When tetragonal TiZr$_{2}$HfO$_{8}$ (I-4) is calculated with HSEsol, the calculated widest gap near the Fermi level is 5.027 eV and the calculated gap between filled and empty levels is 5.027 eV.
When the (11-20) facet of Sn3SSeTe (P3m1, No. 156) (8.5 Å slab) is calculated with HSE, the electron affinity is 3.55 eV.
We ran PET-OMat-S (machine-learned potential) on monoclinic Al$_{2}$Ga$_{2}$InSb$_{5}$ (Cm) and found that its bulk modulus is 43 GPa.
When hexagonal ordered Hf$_{0.5}$Zr$_{0.5}$N(11-20) (P-6m2) (7.9 Å slab) is calculated with GGA-PBEsol, the density of states within about 0.2 eV of the Fermi level is 0.550 states/eV per atom.
Experimentally, GaSe (P-6m2) has an ionisation energy of 5.4 eV (ultraviolet photoemission in ultrahigh vacuum). When a 2D slab of gamma-GaSe (2-layer) is calculated with r²SCAN+D3(BJ), the ionization potential is 5.76 eV.
When Cd substituting for Zn in K4ZnAs2 (R-3m) (1 in 4) is calculated with GGA-PBEsol, the lattice constant a is 5.694 Å, the lattice constant c is 26.91 Å, the mean distance from the doped site to its 2 nearest neighbours is 2.457 Å and the change in volume per atom is 1.350 %.
We ran r²SCAN on orthorhombic PtSi(001) (Pnma) (8.9 Å slab) (remark: doubtful: it includes the strain energy of another functional's geometry) and found that its surface energy is 1.60 J/m2.
We ran GGA-PBEsol on the (11-20) surface of Hg (P63/mmc) (16.2 Å film) (remark: doubtful) and found that its mean distance to the nearest neighbour is 3.118 Å, its distance between the film's outermost nuclei is 14.61 Å and its shortest distance between two atoms is 3.083 Å.
We ran GGA-PBE on orthorhombic TiSi(010) (Cmmm) (6.2 Å slab) and found that its work function is 3.63 eV.
When the Se$_{Sn}^{×}$ defect in trigonal SnZrS$_{3}$Se (P3m1) (calculated in a cell of 24 atoms) is calculated with r²SCAN+D3(BJ), the mean outward shift of the defect site's first shell of neighbours is -0.012 Å and the largest shift of a host atom is 0.047 Å.
As measured, bulk NaBr (NaCl structure, Fm-3m) has a band gap of 7.5 eV. When the (110) surface of rock-salt NaBr (Fm-3m) (12.6 Å film) is calculated with HSE06@PBE, the calculated band gap is 4.81 eV.
We ran r²SCAN+rVV10 on trigonal TiHf$_{2}$CN$_{2}$ (P3m1) and found that its density of states within about 0.4 eV of the Fermi level is 0.277 states/eV per atom.
We ran HSE on TiSi3O8 (C2/m) and found that its calculated widest gap near the Fermi level is 3.563 eV and its calculated gap between filled and empty levels is 3.563 eV.
Experimentally, bulk Sn3N4 (Fd-3m) has a band gap of 1.6 eV (powder, soft X-ray absorption and emission spectroscopy). When the (0001) surface of β-Sn3N4 (P63/m) (5.2 Å film) is calculated with LDA (remark: doubtful: the gap is so narrow that the bands may be crossed or inverted), the calculated band gap is 0.02 eV.
In experiments on Si3N4 (phase not stated), the mean surface energy is 1.8 J/m² (clean powder surface). When β-Si$_{3}$N$_{4}$(0001) (P6$_{3}$/m) (5.8 Å slab) is calculated with vdW-DF-cx (remark: doubtful: it includes the strain energy of another functional's geometry), the surface energy is 3.06 J/m2.
We ran GGA-PBEsol on the Bi$_{Sb}$ defect in rhombohedral Ag$_{4}$SrSb$_{2}$ (R-3m) (site fraction 1/8) and found that its density of states within about 0.4 eV of the Fermi level is 0.179 states/eV per atom.
We ran SevenNet-0 (machine-learned potential) on orthorhombic BiNbPb$_{4}$Sc$_{2}$O$_{12}$ (Pmm2) and found that its volume is 14.9 Å³/atom.
When B2 MnNi is calculated with rev-vdW-DF2 (remark: doubtful: it includes the strain energy of another functional's geometry), the formation energy is 0.04 eV/atom.
When orthorhombic Pd$_{2}$ZnMn(110) (Pmmm) (9.0 Å slab) is calculated with RPBE (remark: doubtful: it includes the strain energy of another functional's geometry), the surface energy is 1.02 J/m2.
We ran GGA-PBE on the V$_{C}^{×}$ defect in trigonal Ge$_{4}$SiC (P3m1) (24-atom host supercell, chemical potentials taken from the elemental phases) and found that its formation energy is -1.18 eV.
Experiment gives SnO2 (P42/mnm) an ionisation energy of 8.6 eV. When a sheet of SnO2 (P63mc) (1 layer) is calculated with HSE06@PBE, the ionization potential is 9.66 eV.
When a neutral Li interstitial in Ga2AlAs3 (P3m1) (36-atom cell, from the pure elements) is calculated with rSCAN (remark: doubtful: it includes the strain energy of another functional's geometry), the formation energy is 0.19 eV.
When rhombohedral SnGeSTe(11-20) (R3m) (6.2 Å slab) is calculated with GGA-PBEsol, the ionization potential is 4.54 eV.
We ran rev-vdW-DF2 on SnGeSe2 (P21/m) and found that its calculated band gap is 0.51 eV.
We ran GGA-PBEsol on a (11-20) film of Si3C (about 8 Å thick, with Ge for the outermost Si) and found that its mean distance to the nearest neighbour is 2.002 Å, its height between the outermost atoms is 8.217 Å and its distance from a replaced site to the nearest atom of the rest of the film is 2.455 Å.
When tetragonal LaSi$_{2}$TaO$_{8}$ (I-4m2) is calculated with GGA-PBEsol, the lattice constant a is 6.864 Å and the lattice constant c is 5.987 Å.
When monoclinic Sn$_{2}$Cd$_{2}$As$_{3}$P (C2) is calculated with r²SCAN+D3(BJ) (remark: doubtful: it includes the strain energy of another functional's geometry), the energy of mixing from CdSnP2 and CdSnAs2 in the I-42d structure is 1.819 meV/atom.
When orthorhombic NiPtGe$_{2}$(010) (Pmc2$_{1}$) (12.1 Å slab) is calculated with GGA-PBE, the mean distance to the nearest neighbour is 2.420 Å, the distance between the film's outermost nuclei is 10.67 Å and the shortest distance between two atoms is 2.395 Å.
We ran HSE06@PBE on a 2D slab of trigonal WSSe (P-3m1) (4-layer) and found that its electron affinity is 3.31 eV.
We ran LDA on rhombohedral HgCdSSe(11-20) (R3m) (6.4 Å slab) and found that its ionization potential is 5.78 eV.
When the V$_{S}^{×}$ defect in orthorhombic InS (Pnnm) (calculated in a cell of 32 atoms) is calculated with GGA-PBEsol, the mean outward shift of the defect site's first shell of neighbours is -0.340 Å and the largest shift of a host atom is 0.389 Å.
We ran GGA-PBE on monoclinic PbAu$_{2}$BaO$_{4}$(010) (C2/m) (7.6 Å slab) and found that its mean distance to the nearest neighbour is 2.090 Å, its distance between the film's outermost nuclei is 5.962 Å and its shortest distance between two atoms is 1.964 Å.